Computed values

When ordered Mg0.5Zn0.5Se (P3m1) is calculated with DFT (PBE), the volume per atom is 25.3 A^3/atom. We ran revTPSS on B2 CoTi (Pm-3m) and found that its volume per atom is 12.9 A^3/atom. When cubic zinc monosulfide ((001) plane strained biaxially by -2%) is calculated with Stillinger-Weber (force field), the volume per atom is 19.5 A^3/atom. As measured, unstrained ZnS (F-43m) has a volume of 20.51 Å³/atom (diffraction). When AgCu2Au (P3m1) ((10-10) plane strained biaxially by -1.2%) is calculated with revPBE, the volume per atom is 15.5 A^3/atom. When Au2CuClBr2 (P3m1) is calculated with DFT-LDA, the volume per atom is 19.5 A^3/atom. When CSi5N8 (I-4) is calculated with PET-MAD-S 1.6 (machine-learned potential), the volume per atom is 8.9 A^3/atom. We ran DFT (PBEsol) on ordered Sn0.2Si0.8C (R3m) ((11-20) plane strained biaxially by +1.2%) and found that its volume per atom is 11.6 A^3/atom. We ran PBE+D3(BJ) on SnReS3Se (P3m1) (-1.2% axial strain in the [0001] direction) and found that its volume per atom is 20.0 A^3/atom. When B2 AlNi is calculated with CHGNet 0.3.0 (machine-learned potential), the volume per atom is 12.0 A^3/atom. Experimentally, AlNi (Pm-3m) has a volume of 11.96 Å³/atom (diffraction). We ran MACE-MPA-0 (machine-learned potential) on InNbCSn (P3m1) (at 0.5 GPa) and found that its volume per atom is 19.9 A^3/atom. We ran SevenNet-l3i5 (machine-learned potential) on TiTaCoAl5 (P4/mmm) and found that its volume per atom is 15.2 A^3/atom. We ran PET-OMAD-S (machine-learned potential) on RbOH (rubidium hydroxide) (P21/m) ((001) plane strained biaxially by +1.6%) and found that its volume per atom is 16.7 A^3/atom. When Fe3Co2Ni (Cmmm) (+3% axial strain in the [100] direction) is calculated with PET-OMat-S (machine-learned potential), the volume per atom is 11.5 A^3/atom. When HgMnS2 (P3m1) is calculated with DFT-LDA (remark: not the ground state), the volume per atom is 22.4 A^3/atom. When NaCl-type scandium monosulphide ((110) plane strained biaxially by -1.5%) is calculated with PET-OMAD-S (machine-learned potential), the volume per atom is 16.7 A^3/atom. As measured, unstrained ScS (Fm-3m) has a volume of 17.23 Å³/atom (diffraction). We ran GFN1-xTB (tight binding) on ordered WS0.5Se1.5 (P3m1) and found that its volume per atom is 18.3 A^3/atom. We ran DFT (PBE) on Ag2SeP (R-3m) and found that its volume per atom is 19.5 A^3/atom. When ordered Sn0.5Si1.5GeC (Cm) ((010) plane strained biaxially by +1%) is calculated with PET-OMAD-S (machine-learned potential), the volume per atom is 16.0 A^3/atom. We ran r2SCAN+D3(BJ) on antifluorite dimagnesium plumbide and found that its volume per atom is 26.3 A^3/atom. Experiment gives Mg2Pb (Fm-3m) a volume of 26.62 Å³/atom (diffraction). When cristobalite-type aluminium orthophosphate (I-4) is calculated with BLYP, the volume per atom is 16.7 A^3/atom. As measured, AlPO4 (P3221) has a volume of 12.88 Å³/atom (298 K, diffraction). When La2LuAlO6 (R-3) ((0001) plane strained biaxially by -2.25%) is calculated with PET-OMat-S (machine-learned potential), the volume per atom is 12.6 A^3/atom. When SnGe (R-3m) is calculated with GFN1-xTB (tight binding), the volume per atom is 28.6 A^3/atom. We ran DFT-LDA on CdZnS2 (R3m) and found that its volume per atom is 21.4 A^3/atom. When anhydrite (CaSO4) (Cmcm) (-1.6% uniaxial strain along [100]) is calculated with DFT (PBEsol), the volume per atom is 12.5 A^3/atom. In experiments on unstrained CaSO4 (Cmcm), the volume is 12.73 Å³/atom (diffraction).